Calculated properties

In experiments on CdTe (F-43m), the Poisson's ratio is 0.4 and the Debye temperature is 162.7 K (single crystal, from elastic constants). In experiments on CdTe (zincblende, F-43m), the longitudinal speed of sound is 3.4 km/s (300 K) and the transverse speed of sound is 1.7 km/s (300 K). With DFT-LDA, we obtain for wurtzite cadmium telluride an elastic constant C33 of 76.11 GPa, an elastic constant C44 of 11.33 GPa, a Poisson's ratio (Hill average) of 0.369, a longitudinal speed of sound in a polycrystal of 3.288 km/s, a transverse speed of sound in a polycrystal of 1.500 km/s and an elastic Debye temperature of 156.6 K.

With HSEsol, we obtain for Y3ScP4 (Pm-3m) a calculated band gap of 0.00 eV.

With DFT (PBEsol), we obtain for hexagonal Ir3LaSi2 (#191) an energy of formation of -0.93 eV per atom.

With DFT-LDA, we obtain for zincblende gallium phosphide (#216) (+1% [110] uniaxial strain) a lowest optical phonon at the zone centre (negative if imaginary) of 364.2 cm⁻¹.

Calculations on cubic ordered InSb0.25As0.75 (#215) with BLYP (remark: doubtful; without LO-TO splitting) yield a top optical phonon of 174 cm⁻¹.

With MACE-MPA-0 (machine-learned potential), we obtain for tetragonal Nb2ScKO6 (#123) (remark: without LO-TO splitting) a top optical phonon of 707 cm⁻¹.

With DFT (PBE), we obtain for tetragonal ordered Hg0.5Zn0.5Te (#115) ((110)-plane biaxial strain: +3%) (remark: without LO-TO splitting) a top optical phonon of 158 cm⁻¹.

With DFT (PBEsol), we obtain for cubic ordered Si0.125Ge0.875 (#215) ((110)-plane biaxial strain: -2%) a density of 5.083 g/cm³, a mean distance to the nearest neighbour of 2.404 Å, a shortest distance from Si to its first shell of neighbours of 2.385 Å, a longest distance from Si to its first shell of neighbours of 2.407 Å and a strain normal to the (110) plane of 1.083 %.

Calculations on Mo3WS8 (Pmm2) (+0.8% biaxial strain in the (010) plane) with PBE+D3(BJ) yield a lattice constant a of 3.175 Å, a lattice constant b of 12.05 Å, a lattice constant c of 5.500 Å, a density of 5.745 g/cm³, a mean distance to the nearest neighbour of 2.405 Å and a shortest distance from Mo to its first shell of neighbours of 2.405 Å.

Calculations on SnPbZrTiO6 (Imm2) (+2.4% biaxial strain in the (001) plane) with PET-OMAD-S (machine-learned potential) yield a volume of 13.6 Å³ per atom.

Calculations on Li2TaPO6 (R-3) with DFT-LDA yield a hole mass (harmonic mean over directions) of 3.382 m_e.

With DFT (PBE), we obtain for GaBiO4 (P3121) (+3% biaxial strain in the (0001) plane) a lattice constant a of 5.458 Å, a lattice constant c of 12.37 Å, a density of 5.350 g/cm³, a mean distance to the nearest neighbour of 1.893 Å, a shortest distance from Bi to its first shell of neighbours of 2.026 Å and a longest distance from Bi to its first shell of neighbours of 2.039 Å.

Calculations on monoclinic TaLa2AsO8 (#8) ((001)-plane biaxial strain: -3%) with DFT (PBE) yield a volume of 13.3 Å³ per atom.

Calculations on PbTiO3 (I4/mcm) with HSE06 hybrid DFT yield a calculated smallest direct gap of 2.887 eV.

With DFT (PBEsol), we obtain for cubic Ni7Hf4Ge6 (#229) ((001)-plane biaxial strain: +1.5%) a calculated band gap of 0.00 eV.

With WC, we obtain for hexagonal Mg3Au (#187) an energy of formation of -0.20 eV per atom.

With PET-OMat-S (machine-learned potential), we obtain for rhombohedral Al2CuNi (#160) a lowest optical phonon at the zone centre (negative if imaginary) of 91.34 cm⁻¹.

Calculations on monoclinic LiAsSe2 (#12) (initial space group C2/m) with PET-MAD-S 1.6 (machine-learned potential) yield an energy of formation of -0.63 eV per atom.

Calculations on an atomically thin sheet of PtSeTe (-0.5% in-plane biaxial strain) with PBE+D3(BJ) (remark: doubtful) yield a work function of 4.95 eV.

With DFT-LDA, we obtain for hcp Al (P63/mmc) (+4.5% shear strain between [1-100] and [11-20]) a lowest optical phonon at the zone centre (negative if imaginary) of 143.8 cm⁻¹.

With DFT (PBEsol), we obtain for cubic SnGaV6 (#200) ((111)-layered antiferromagnetic order) a net moment of 0.00 μB per atom.

With DFT (PBE), we obtain for trigonal Cr5Te8 (#164) ((0001)-plane biaxial strain: +2%) (remark: doubtful) a lattice constant c of 6.042 Å, a longest distance from Cr to its first shell of neighbours of 3.021 Å and a strain normal to the (0001) plane of -2.125 %.

With DFT (PBE), we obtain for trigonal Ag3RbO2 (#164) a volume of 25.7 Å³ per atom.

As measured, InLa3 (Pm-3m) has a = 5.085 Å (diffraction). With DFT (PBE), we obtain for Cu3Au-type InLa3 a density of 6.740 g/cm³, a mean distance to the nearest neighbour of 3.591 Å, a lattice constant a of 5.078 Å and a mean distance from the La site to its 12 nearest neighbours of 3.591 Å.